When SnO (P4/nmm) is measured, the volume is 18.13 Å³/atom (296 K, diffraction). stannous oxide (Pmn2₁) was studied in PBE+D3(BJ), where its V/N equals 18.5 Å³/atom.